zircon-type yttrium chromate(V) by r2SCAN0 -> volume 12.9 Å³/atom; vs experiment: volume 13.17 Å³/atom (diffraction)
NbRh3 (space group Pm-3m) by optB88-vdW -> volume 14.8 Å³/atom; vs experiment: volume 14.43 Å³/atom (diffraction)
D022 TaAl3 (space group I4/mmm) by vdW-DF3-opt2 -> volume 15.7 Å³/atom; vs experiment: volume 15.75 Å³/atom (293 K, diffraction)
CuCd(SeO3)2 (space group P21/c) by r2SCAN+U -> volume 14.3 Å³/atom; vs experiment: volume 14.13 Å³/atom (293 K, diffraction)
Sn2P2Se6 (space group P21/c) by RPBE (remark: it relaxed far from the starting structure) -> volume 46.4 Å³/atom; vs experiment: volume 25.25 Å³/atom (diffraction)
A15 Nb3Sn (space group Pm-3n) by AM05 -> volume 18.1 Å³/atom; vs experiment: volume 18.49 Å³/atom (diffraction)
Ba6Al4(B6O13)(B6O14)(BO3)2 (space group P-1) by DFT-PBEsol -> volume 12.4 Å³/atom; vs experiment: volume 12.44 Å³/atom (290 K, diffraction)
niningerite (magnesium monosulfide) by vdW-DF-cx -> volume 17.6 Å³/atom; vs experiment: volume 17.61 Å³/atom (diffraction)
Tl4CdI6 (space group P4/mnc) by HSEsol -> volume 36.3 Å³/atom; vs experiment: volume 37.12 Å³/atom (diffraction)
rhombohedral dibismuth tritelluride by DFT (r2SCAN) -> volume 36.5 Å³/atom; vs experiment: volume 33.95 Å³/atom (diffraction)
cobalt(II) antimonate (space group P42/mnm) by RPBE -> volume 12.1 Å³/atom; vs experiment: volume 11.14 Å³/atom (diffraction)
EuAuSb (space group P63/mmc) by hybrid DFT (HSE06) -> volume 27.6 Å³/atom; vs experiment: volume 26.70 Å³/atom (diffraction)
bismutocolumbite (bismuth orthoniobate) by DFT-PBEsol -> volume 13.8 Å³/atom; vs experiment: volume 13.83 Å³/atom (diffraction)
K3SmAs2S8 (space group C2/c) by DFT (r2SCAN) -> volume 28.1 Å³/atom; vs experiment: volume 27.49 Å³/atom (220 K, diffraction)
Ni2ZrAl (space group Fm-3m) by DFT-PBE -> volume 14.4 Å³/atom
IrSb3 (space group Im-3) by rVV10 -> volume 26.8 Å³/atom; vs experiment: volume 24.76 Å³/atom (diffraction)
α-NaFeO2-type KBiSe2 by revPBE -> volume 32.5 Å³/atom; vs experiment: volume 30.22 Å³/atom (298 K, diffraction)
cesium vanadium trioxide (space group Pbcm) by vdW-DF-cx -> volume 19.0 Å³/atom; vs experiment: volume 19.11 Å³/atom (diffraction)
K2PdSe10 (space group Pbam) by B3LYP (remark: it relaxed far from the starting structure) -> volume 35.8 Å³/atom
Li2In2GeS6 (space group Cc) by DFT (LDA) -> volume 21.3 Å³/atom; vs experiment: volume 22.29 Å³/atom (296 K, diffraction)
CdI2-type manganous iodide by r2SCANh -> volume 35.7 Å³/atom
lacunar spinel AlV4S8 (space group F-43m) by vdW-DF-cx -> volume 16.7 Å³/atom
B1 strontium monoselenide by rev-vdW-DF2 -> volume 30.4 Å³/atom; vs experiment: volume 30.23 Å³/atom (diffraction)
antifluorite diberyllium carbide by optB88-vdW -> volume 6.7 Å³/atom; vs experiment: volume 6.77 Å³/atom (diffraction)
chalcopyrite CdGeAs2 (space group I-42d) by r2SCAN+D4 -> volume 25.0 Å³/atom
body-centered cubic trisilver phosphate by r2SCAN+D3 -> volume 13.4 Å³/atom; vs experiment: volume 13.68 Å³/atom (diffraction)
Na2Zn3(SeO3)4 (space group C2/c) by rev-vdW-DF2 -> volume 14.3 Å³/atom; vs experiment: volume 14.16 Å³/atom (293 K, diffraction)
NaI (space group Fm-3m) by BEEF-vdW -> volume 34.9 Å³/atom; vs experiment: volume 33.90 Å³/atom (diffraction)
Cr5Si3 (space group I4/mcm) by optB86b-vdW -> volume 11.6 Å³/atom; vs experiment: volume 12.18 Å³/atom (diffraction)
fluorite-type lutetium dihydride (space group Fm-3m) by AM05 -> volume 10.2 Å³/atom; vs experiment: volume 10.62 Å³/atom (diffraction)
orthorhombic perovskite lanthanum indium oxide by PBE+D3 -> volume 14.2 Å³/atom; vs experiment: volume 13.97 Å³/atom (295 K, diffraction)
MgBr2 (space group P-3m1) by r2SCAN+rVV10 -> volume 26.5 Å³/atom